Calculated properties

GeBi2Te4 (space group I-4m2, #119) by GFN1-xTB (tight binding) -> volume 29.2 Å³/atom; vs measured: GeBi2Te4 (R-3m): volume = 29.61 Å³/atom (diffraction)
6H-SiC by MEAM (force field) -> volume 10.4 Å³/atom; vs measured: volume = 10.36 Å³/atom (6-layer polytype, diffraction)
MoRu2Al (space group Fm-3m), at 9 GPa by PET-OMat-S (machine-learned potential) -> volume 13.8 Å³/atom
Hg2Zn2Se3Te (space group Pm, #6) by DFT (PBEsol) -> volume 26.8 Å³/atom
Cs2Se (space group P63/mmc, #194) by MACE-MPA-0 (machine-learned potential) -> volume 43.8 Å³/atom
Sn6Cu5Co (space group R-3, #148) by DFT (PBE) -> volume 18.8 Å³/atom
TaScSb2Cl2 (space group P2/m, #10), P = 6 GPa by PBE+D3(BJ) -> volume 20.6 Å³/atom
SnBaS3 (space group P63/mmc, #194) by PET-OMat-S (machine-learned potential) -> volume 26.8 Å³/atom
Cu2SrO2 (space group I41/amd, #141), -2% biaxial strain parallel to (110) by PBE+D4 -> volume 14.7 Å³/atom
ordered In0.25Ga0.75Sb (space group Pmm2, #25) by PET-OMAD-S (machine-learned potential) -> volume 30.0 Å³/atom
In12CuAg2Au (space group Pmm2, #25) by DFT (r2SCAN) -> volume 24.5 Å³/atom
ZnCuO2 (space group P3m1, #156) by DFT (PBE) -> volume 12.1 Å³/atom
V2TaCN2 (space group Amm2, #38), -1.6% biaxial strain parallel to (001) by DFT (r2SCAN) -> volume 9.3 Å³/atom
TaInK4Cl12 (space group R-3m, #166), +1.5% biaxial strain parallel to (0001) by DFT (PBEsol) -> volume 28.6 Å³/atom
TiO2 (anatase), +2.4% biaxial strain parallel to (001) by Buckingham (force field) -> volume 11.6 Å³/atom; vs measured: unstrained TiO2 (I41/amd): volume = 11.36 Å³/atom (diffraction)
YScGe (space group I4/mmm) by DFT (PBEsol) -> volume 22.5 Å³/atom
Rh5La (space group P6/mmm, #191) by PET-OMat-S (machine-learned potential) -> volume 17.6 Å³/atom
AgInB2C2 (space group P-3m1, #164) by PET-OMat-S (machine-learned potential) -> volume 11.4 Å³/atom
CsCl-type AlNi, [001] axis strained uniaxially by +1.2% by DFT (PBEsol) -> volume 11.8 Å³/atom; vs measured: unstrained AlNi (Pm-3m): volume = 11.96 Å³/atom (diffraction)
HfTa4C5 (space group C2/m), -1.6% uniaxial strain along [010] by DFT (PBEsol) -> volume 11.1 Å³/atom
C15 ZrV2 (space group Fd-3m), -1.2% biaxial strain in the (001) plane by r2SCAN+rVV10 -> volume 16.3 Å³/atom; vs measured: unstrained ZrV2 (Fd-3m): volume = 17.01 Å³/atom (diffraction)
YCs2AsSe (space group P-6m2, #187), +1% biaxial strain parallel to (0001) by SevenNet-l3i5+D3(BJ) (machine-learned potential) -> volume 44.6 Å³/atom
ScLuO2Br2 (space group P4mm, #99) by SevenNet-l3i5+D3(BJ) (machine-learned potential) -> volume 18.7 Å³/atom
HfTi3O8 (space group C2/m), +3.6% biaxial strain in the (001) plane by GFN1-xTB (tight binding) -> volume 10.1 Å³/atom
HfZr6GeO16 (space group C2, #5) by DFT (PBE) -> volume 11.4 Å³/atom
HfPtSi (space group F-43m) by optB88-vdW -> volume 18.9 Å³/atom; vs measured: HfPtSi (Pnma): volume = 15.91 Å³/atom (diffraction)
ScLiAs2O7 (space group C2, #5) by vdW-DF-C09 -> volume 12.5 Å³/atom
Al2LuLaO6 (space group I-42m, #121) by PET-OMat-S (machine-learned potential) -> volume 10.6 Å³/atom
Bi2S3 (space group R-3m, #166) by PBEsol+D3 -> volume 24.5 Å³/atom; vs measured: Bi2S3 (Pnma): volume = 25.36 Å³/atom (diffraction)
μ-Co6Nb7 by RPBE -> volume 14.7 Å³/atom
Hf3Ti5N8 (space group P2/m), +3% biaxial strain in the (001) plane by PET-OMat-S (machine-learned potential) -> volume 10.9 Å³/atom
Zr2Ca3S4Te3 (space group I4mm, #107) by DFT (PBE) -> volume 29.6 Å³/atom